Calculated properties

r2SCAN+rVV10 gives a Cs2Ge2S5(110) slab (#15) a surface energy of 0.27 J/m2.
the study of adsorption in HSE06+D4 (starting from r2SCAN's structures) predicts that a Sn3Pd5Ba2(010) slab (#72) has an adsorption energy of H by HSE06+D4 of -0.51 eV, an adsorption energy of CO by HSE06+D4 of -1.40 eV and an adsorption energy of H less that of CO by HSE06+D4 of 0.89 eV.
the study of adsorption in HSE06+D4 (starting from r2SCAN's structures) gives the (102) surface of MgSiAsP (I212121) an adsorption energy of O by HSE06+D4 of -0.05 eV, an adsorption energy of S by HSE06+D4 of -0.68 eV and an adsorption energy of O less that of S by HSE06+D4 of 0.63 eV.
r²SCAN gives AuPt (#166) a net moment of 0.00 μB/atom.
r²SCAN gives GdP5 (P21/m) a density of 4.17 g/cm³ and a cohesive energy of 4.13 eV/atom.
r2SCAN+rVV10 predicts that Bi2RhLa5 (#62) has a density of 7.90 g/cm³, an energy above competing phases of -3 meV/atom, a cohesive energy of 4.92 eV/atom and a states at Fermi level of 0.80 per eV per atom.
a fit to the RPA's screening (on r2SCAN's bands) gives Bi4Te3S3 (#160) an inverse range of the screening of 1.18 Å⁻¹.
r²SCAN predicts that clinohedrite (CaZnSiO4·H2O) has an energy of formation of -2.29 eV/atom.
r2SCAN+U+rVV10 predicts that VMg3LiO5 (#8) has a bulk modulus of 165 GPa.
PBEsol gives the (107) surface of Re2Al (I4/mmm) a work function of 4.36 eV.
r²SCAN predicts that rock-salt lanthanum monoselenide has a net moment of 0.00 μB/atom.
r2SCAN+rVV10 predicts that a MoHfO4(010) slab (#65) has a work function of 4.14 eV.
r²SCAN gives Ca16Al24Cr3O64Se (#82) a volume of 14.8 Å³/atom.
r²SCAN predicts that Al2Co3Fe (#123) has a shear modulus of 124 GPa and a Young's modulus of 306 GPa.
r²SCAN gives cubic perovskite calcium tin oxide (non-spin-polarized) a volume of 12.9 Å³/atom. Experimentally, CaSnO3 (Pm-3m) has a volume of 10.97 Å³/atom (diffraction).
r2SCAN+rVV10 gives MgGa2SiN4 (I-42m) a bulk modulus of 197 GPa.
PBEsol predicts that AlZr2N MAX phase has a density of 5.77 g/cm³, an energy above competing phases of 26 meV/atom and a states at Fermi level of 0.39 per eV per atom.
r2SCANh predicts that AlIn2N3 (#36) has a net moment of 0.00 μB/atom.
r2SCAN+rVV10 gives Cd2Si2As3P (C2) a net moment of 0.00 μB/atom.
r2SCAN+rVV10 gives MgAl2O4 spinel (Fd-3m) a mean electron mass of 0.40 m_e.
r²SCAN predicts that YZr3Ir2 (Fd-3m) has a bulk modulus of 111 GPa.
optB86b-vdW predicts that In3Se4 (#166) has a barrier to sliding of 2.69 meV/Å² and a barrier to sliding, at the harder gap if there are two of 2.69 meV/Å².
r²SCAN predicts that a hydrogen interstitial defect in hcp zinc (#194) has a binding energy of one added H atom of -0.84 eV, a volume that one added H atom takes up of 10.6 Å³ and a change of the cell's net moment with one H atom added of 0.00 μB.
r2SCAN+rVV10 gives a PtGeSe(010) slab (#29) a semilocal electron affinity of 4.95 eV and a semilocal ionisation energy of 5.75 eV.